Calculated properties

| Crystal | Space group | Case | Theory | Remark | Result | expt. |
|---|---|---|---|---|---|---|
| CaMgAu2 | P4/mmm, No. 123 | - | HSE06 hybrid DFT | - | near-Fermi-level density of states (DOS, window half-width ≈ 0.2 eV) 0.353 states/eV per atom; mean Fermi speed 9.188 10⁵ m/s | - |
| CdZn3Sn2O8 | R-3m, No. 166 | point defect V_O^{0} (next to 1 Sn and 3 Zn), 28-site supercell, all Δμ = 0 relative to the elemental phases | r2SCAN meta-GGA | - | ΔEf 3.03 eV | - |
| TaO2 | P2_1/c, No. 14 | (001) facet, 10.1 Å slab | r2SCAN meta-GGA | - | electron affinity 3.71 eV | - |
| CsBiN | C2/m, No. 12 | point defect As_N, substitution level 1/8 | optPBE-vdW | - | near-Fermi-level density of states (DOS, window half-width ≈ 0.4 eV) 0.580 states/eV per atom | - |
| RhCo | - | (110)-oriented film, ~9 Å thick ({100} of the parent cubic lattice), outermost Co replaced by Nb | MS-B86bl | - | near-Fermi-level density of states (DOS, window half-width ≈ 0.2 eV) 0.989 states/eV per atom; spin polarization near EF -14.77 %; maximum local spin moment 1.999 μB | - |
| CuCNS | P6_3mc, No. 186 | - | HSE06 hybrid DFT | - | calculated maximum bandgap in the neighbourhood of the Fermi energy 3.102 eV; calculated HOMO-LUMO energy gap ΔEHL 3.102 eV | band gap = 3.6 eV |
| Cu3Au-type PdCu3 | - | - | HSE06 hybrid DFT | - | calculated E_gap 0.00 eV | PdCu3 (Fm-3m): band gap = 0 eV (a metal, no gap) |
| Mn4GaAl5 | C2/m, No. 12 | - | PBEsol+DMFT | - | largest local d moment surviving at long times in the paramagnet 2.650 μB; largest instantaneous d-electron local moment 3.020 μB | - |
| BSe | R-3m, No. 166 | 2D sheet, 1 monolayer | HSE06+D3(BJ) | - | electron affinity 2.41 eV | - |
| PdSeS | P3m1, No. 156 | - | HSE06+D3(BJ) | - | near-Fermi-level density of states (DOS, window half-width ≈ 0.4 eV) 0.202 states/eV per atom | - |
| Os2B3 | P6_3/mmc, No. 194 | (10-10) facet, 5.1 Å slab | r2SCAN meta-GGA | doubtful | near-Fermi-level density of states (DOS, window half-width ≈ 0.2 eV) 0.420 states/eV per atom | - |
| TiTaCo2Al4 | P4mm, No. 99 | - | PET-OMat-S (machine-learned potential) | - | C44 70.30 GPa; VRH Poisson's ratio 0.256 | - |
| GeSi9C2 | Pmm2, No. 25 | point defect Pb_Si (site 2 of 9), substitution level 1/36 | DFT (PBEsol) | - | near-Fermi-level density of states (DOS, window half-width ≈ 0.4 eV) 0.084 states/eV per atom | - |
| Ag2CdGeS4 | Pmn21 | Be substituting for Ge, 1 in 4 | DFT (PBEsol) | - | calculated maximum bandgap in the neighbourhood of the Fermi energy 0.677 eV; calculated HOMO-LUMO energy gap ΔEHL 0.000 eV | undoped Ag2CdGeS4 (Pna21): band gap = 2.32 eV (UV/vis/NIR diffuse reflectance) |
| Mg3Cd5Si4 | P-43m, No. 215 | - | DFT (PBEsol) | - | near-Fermi-level density of states (DOS, window half-width ≈ 0.4 eV) 0.159 states/eV per atom; mixing energy relative to Mg2Si and Cd2Si in the Fm-3m structure -26.05 meV/atom; GH 32.09 GPa; E_VRH 82.64 GPa; highest Gamma-point phonon wavenumber of the calculated cell 291.8 cm⁻¹; VRH Poisson's ratio 0.287 | - |
| Ta4Cu3 | P6/mmm, No. 191 | point defect V_Ta^{0} (14-fold site), cell size N_atoms = 28 | r2SCAN meta-GGA | - | near-Fermi-level density of states (DOS, window half-width ≈ 0.4 eV) 0.777 states/eV per atom | - |